Calculated properties

PET-OMat-S (machine-learned potential) predicts that ZnTi4SiC2 (space group #187) has a volume of 13 Å³/atom. SOGGA11 gives the Sc-In-Al compound Sc4InAl (space group #187) a volume of 24 Å³/atom. r2SCAN+rVV10 predicts that Zn8SeTe7 (space group P3m1) has a volume of 27 Å³/atom. r2SCAN predicts that the Mg-Ti-Rh-Al compound MgTiRhAl (space group #216) has a volume of 15 Å³/atom. r2SCAN predicts that Ba2HfS4 (space group I4/mmm) has a volume of 27 Å³/atom. r2SCAN predicts that Al4GaAs3P2 (space group #160) has a volume of 22 Å³/atom. Measurements on GeS2 (Fdd2) find a volume of 24.82 Å³/atom (diffraction). GAM gives germanium disulfide (space group #43) a volume of 28 Å³/atom. When SnO2 (P42/mnm) is measured, the volume is 11.91 Å³/atom (diffraction). r2SCAN predicts that α-PbO2-type SnO2 (space group Pbcn) has a volume of 12 Å³/atom. PBEsol gives the Zr-Pd compound ZrPd (space group #129) a volume of 18 Å³/atom. LDA gives scandium nitride (Sc2N) (space group #166) a volume of 15 Å³/atom. r2SCAN gives cesium gold chloride (Cs5AuCl4) (space group #139) a volume of 44 Å³/atom. As measured, unstrained Ga2Se3 (Cc) has a volume of 24.56 Å³/atom (diffraction). r2SCAN predicts that monoclinic gallium(III) selenide (ε_biax = +1.6% in the (001) plane) has a volume of 26 Å³/atom.